Simulation summary

[PET-OMat-S (machine-learned potential)] Si2GeSn (P3m1), -1.5% biaxial strain in the (0001) plane: total energy per atom referenced to zero strain = 0.382 meV/atom, mean in-plane stress σ∥ (positive = tensile) = -0.306 GPa
[PET-OMat-S (machine-learned potential)] Ga2AlAs3 (Imm2, orthorhombic), ε_[010] = -1.6%, uniaxial: wavenumber of the lowest-lying optical phonon at the Brillouin zone centre (negative if imaginary) = 74.14 1/cm
[PET-OMat-S (machine-learned potential)] MgZn2O3 (P3m1), +0.75% biaxial strain in the (0001) plane: volume per atom = 12.4 Å3/atom
[SevenNet-l3i5+D3(BJ) (machine-learned potential)] Cs2SnCl3I3 (R3m): shear modulus (VRH average) = 4.77 GPa, Young's modulus E in the Hill approximation = 12.63 GPa, c11 = 19.84 GPa, c12 = 9.18 GPa, c13 = 7.25 GPa, c33 = 20.47 GPa
[DFT-r2SCAN] Ga2ScInO6 (R3, rhombohedral): volume per atom = 10.9 Å3/atom
[PET-OMat-S (machine-learned potential)] Ni3Cu4 (C2/m, monoclinic), ε_[010] = +0.5%, uniaxial: total energy per atom referenced to zero strain = 0.162 meV/atom, uniaxial stress (tension positive) = 0.882 GPa
[DFT-PBE] PbGe (I-4m2, tetragonal) (remark: doubtful): electronic density of states near the Fermi level (within about 0.2 eV) = 0.550 states/eV per atom
[DFT-r2SCAN] SnC (Cm) (remark: doubtful): electronic density of states near the Fermi level (within about 0.2 eV) = 0.315 states/eV per atom
[DFT-PBE] FeNiB2 (Imma, orthorhombic), (001)-plane biaxial strain: +4.5%: electronic density of states near the Fermi level (within about 0.2 eV) = 0.455 states/eV per atom, spin polarization near EF = -54.48 %, largest local spin magnetic moment μ_spin = 0.959 Bohr magnetons
[DFT-PBEsol] cesium bismuth bromide (P-3m1, trigonal), ε_[1-100] = +3%, uniaxial: volume per atom = 38.5 Å3/atom [measured: unstrained Cs3Bi2Br9 (P-3m1): volume = 38.79 Å³/atom (diffraction)]
[DFT-PBE] Sr2RuNbO6 (P4/mmm, tetragonal), (001)-plane biaxial strain: -1.5% (remark: doubtful): electronic density of states near the Fermi level (within about 0.2 eV) = 0.254 states/eV per atom, spin polarization near EF = -34.77 %, largest local spin magnetic moment μ_spin = 0.807 Bohr magnetons
[MACE-MPA-0 (machine-learned potential)] InLiS (P4/mmm, tetragonal): wavenumber of the lowest-lying optical phonon at the Brillouin zone centre (negative if imaginary) = -63.94 1/cm
[PET-MAD-S 1.6 (machine-learned potential)] ordered In0.25Ga0.25Al0.5Sb (Pm, monoclinic): volume per atom = 30.7 Å3/atom
[PET-MAD-S 1.6 (machine-learned potential)] AuCu3Sn4 (Pmma): wavenumber of the lowest-lying optical phonon at the Brillouin zone centre (negative if imaginary) = 25.89 1/cm
[RPBE] ordered Hf0.5Zr0.5O2 (P-4m2, tetragonal): ΔHf = -3.31 eV/atom
[WC] Ga3PAsSb (Imm2, orthorhombic): calculated minimum direct band gap = 0.203 eV